Calculated properties

formula; space group; observed; theory; remark; volume [A^3/atom]
PtNiCuRu; Imm2; -; MACE-MPA-0 (machine-learned potential); -; 13.2
Mn3Si; Fm-3m; volume = 11.71 Å³/atom (diffraction); r2SCAN; doubtful; 10.8